In the lab, BiB3O6 (C2) shows a bulk modulus of 38 GPa (high-pressure powder XRD). Within r2SCAN, Reuss's bound, as under hydrostatic pressure, alpha-BIBO is found to have an incompressibility of 28 GPa. When LaAg (Pm-3m) is measured, the bulk modulus is 48.9 GPa (270 K, from measured elastic constants). CsCl-type LaAg in Pm-3m, No. 221 was studied in MS2, where its incompressibility equals 55 GPa. In experiments on KF (Fm-3m), the bulk modulus is 30.5 GPa (NaCl structure, 298 K, adiabatic). Within r2SCAN+D4, rock-salt potassium fluoride is found to have an incompressibility of 36 GPa. Ni3Sn4 in C2/m, No. 12 was studied in B3LYP, where its incompressibility equals 92 GPa. Experiment gives TiC (Fm-3m) a bulk modulus of 242 GPa (NaCl structure, from elastic constants). rock-salt titanium(IV) carbide was studied in revTPSS, where its incompressibility equals 259 GPa. monoclinic copper germanium sulphide in Cc, No. 9 was studied in vdW-DF3-opt2, where its incompressibility equals 77 GPa. gadolinium ferroborate in R32, No. 155 was studied in r2SCAN+D3, where its incompressibility equals 182 GPa. Within vdW-DF-cx, zirconium disilicide in Cmcm, No. 63 is found to have an incompressibility of 133 GPa. In experiments on PrRu4P12 (Im-3), the bulk modulus is 207 GPa (filled skutterudite). Within HSEsol, PrRu4P12 in Im-3, No. 204 is found to have an incompressibility of 196 GPa. Within HSE06 hybrid DFT, half-Heusler hafnium nickel stannide is found to have an incompressibility of 138 GPa. α-PbAlO(BO3) was studied in r2SCAN+D4, Reuss's bound, as under hydrostatic pressure, where its incompressibility equals 81 GPa. When VSe2 (P-3m1) is measured, the bulk modulus is 46.5 GPa (1T trigonal, 300 K, high-pressure powder x-ray diffraction). 1T-vanadium(IV) selenide was studied in DFT-LDA, where its incompressibility equals 53 GPa. Within r2SCAN0, layered perovskite SRO214 in I4/mmm, No. 139 is found to have an incompressibility of 153 GPa. As measured, KMgF3 (Pm-3m) has a bulk modulus of 75.1 GPa (adiabatic). Within B3LYP, perovskite KMgF3 in Pm-3m is found to have an incompressibility of 72 GPa. Measurements on CuZn (Pm-3m) find a bulk modulus of 116.2 GPa (298 K, adiabatic). beta-brass (CuZn) in Pm-3m was studied in OFR2, where its incompressibility equals 141 GPa. Within r2SCAN meta-GGA, trinickel silicide in Pm-3m, No. 221 is found to have an incompressibility of 241 GPa. As measured, Cs2AgBiBr6 (Fm-3m) has a bulk modulus of 27.3 GPa. caesium silver bismuth bromide double perovskite (r2SCAN+rVV10 optimized structure) was studied in RPA, where its incompressibility equals 26 GPa. Experimentally, CeFe4P12 (Im-3) has a bulk modulus of 162 GPa (filled skutterudite, high-pressure X-ray diffraction). Within vdW-DF2, filled skutterudite CeFe4P12 is found to have an incompressibility of 115 GPa. As measured, BaMoO4 (I41/a) has a bulk modulus of 56 GPa (scheelite, high-pressure synchrotron powder X-ray diffraction). tetragonal barium molybdate(VI) was studied in optB88-vdW, where its incompressibility equals 64 GPa. Experiment gives Ni3Al (Pm-3m) a bulk modulus of 174 GPa. Within rVV10, γ′-Ni3Al in Pm-3m is found to have an incompressibility of 182 GPa. In the lab, EuO (Fm-3m) shows a bulk modulus of 92 GPa. europous oxide in Fm-3m, No. 225 was studied in RPBE, where its incompressibility equals 86 GPa. Measurements on FeCO3 (R-3c) find a bulk modulus of 117 GPa (calcite structure, powder, 300 K, high-pressure XRD). Within revPBE+D3, Reuss's bound, as under hydrostatic pressure, siderite (iron(II) carbonate) in R-3c, No. 167 (remark: D3 may have made this false) is found to have an incompressibility of 109 GPa. In experiments on ZrO2 (P21/c), the bulk modulus is 187 GPa (single crystal, average of single-crystal elastic constants from Brillouin scattering). Within PBE+D3, Reuss's bound, as under hydrostatic pressure, monoclinic zirconium(IV) oxide in P2_1/c, No. 14 is found to have an incompressibility of 156 GPa. In the lab, MgB2 (P6/mmm) shows a bulk modulus of 143.9 GPa (ceramic, resonant ultrasound spectroscopy). AlB2-type MgB2 in P6/mmm was studied in PBEsol, Reuss's bound, as under hydrostatic pressure, where its incompressibility equals 147 GPa. Experiment gives CeVO4 (I41/amd) a bulk modulus of 112 GPa (powder, high-pressure XRD). Within r2SCAN+D3, cerium(III) vanadate in I4_1/amd, No. 141 is found to have an incompressibility of 111 GPa. Measurements on FeGe(OH)6 (tetragonal stottite, P42/n) find a bulk modulus of 78.4 GPa (single crystal, 300 K, high-pressure single-crystal X-ray diffraction). FeGe(OH)6 in P1, No. 1 was studied in HSE06+D3 (remark: D3 may have made this false), where its incompressibility equals 89 GPa. Experiment gives NaNiO2 (C2/m) a bulk modulus of 119.6 GPa (monoclinic Jahn-Teller distorted layered, 290 K, high-pressure neutron powder diffraction). Within rev-vdW-DF2, Reuss's bound, as under hydrostatic pressure, O'3-sodium nickel dioxide is found to have an incompressibility of 113 GPa. As measured, PbS (Fm-3m) has a bulk modulus of 52.88 GPa (galena, 298 K). Within BLYP, galena (PbS) in Fm-3m is found to have an incompressibility of 46 GPa. As measured, HgTe (F-43m) has a bulk modulus of 42.3 GPa. Within r2SCANh, cubic mercury(II) telluride in F-43m, No. 216 is found to have an incompressibility of 42 GPa. Measurements on FeOCl (Pmmn) find a bulk modulus of 45 GPa (FeOCl type, 6 K, XRD equation of state). Within PBE0, Reuss's bound, as under hydrostatic pressure, FeOCl in Pmmn is found to have an incompressibility of 3 GPa. Experimentally, BiMn2O5 (Pbam) has a bulk modulus of 138 GPa (synchrotron powder XRD in diamond anvil cell). BiMn2O5 in Pbam was studied in PBE, Reuss's bound, as under hydrostatic pressure, where its incompressibility equals 127 GPa. As measured, SrSO4 (Pnma) has a bulk modulus of 63 GPa (100 K). celestine (strontium sulphate) was studied in r2SCAN+rVV10, where its incompressibility equals 72 GPa.